DFT results

MoCrO6 (Pmc21, no. 26)
functional: PBEsol
cell volume per atom: 15.4 Å3/atom

Ru
functional: PET-MAD-S 1.6 (machine-learned potential)
cell volume per atom: 13.5 Å3/atom
measured: volume = 13.55 Å³/atom (diffraction)

hcp Sc (P63/mmc, no. 194)
functional: PBEsol
cell volume per atom: 23.6 Å3/atom
measured: volume = 24.97 Å³/atom (diffraction)

SnGeSe4 (I-4)
functional: PET-OMat-S (machine-learned potential)
remark: doubtful: it relaxed to a cell whose proportions differ from the given one's by over 8%
cell volume per atom: 32.2 Å3/atom

SnSi2Ge3 (F222, no. 22)
functional: PET-OMAD-S (machine-learned potential)
cell volume per atom: 23.4 Å3/atom

GaCoZnMnN (Pmmm, no. 47)
functional: PBE
cell volume per atom: 12.1 Å3/atom

Si5C3 (P-43m, no. 215)
functional: rSCAN
cell volume per atom: 12.5 Å3/atom

AuInTe2 (P3m1)
functional: PBE
cell volume per atom: 35.0 Å3/atom

ordered Hf0.8Zr0.2Se2 (C2/m, no. 12)
functional: r2SCAN+D3(BJ)
cell volume per atom: 25.2 Å3/atom

BiSbSe3 (R3m, no. 160)
functional: r2SCAN+D3(BJ)
cell volume per atom: 28.0 Å3/atom

AgSe (F-43m)
functional: r2SCAN+D3(BJ)
cell volume per atom: 25.3 Å3/atom

eta-Hf3N2
functional: SevenNet-l3i5 (machine-learned potential)
cell volume per atom: 14.0 Å3/atom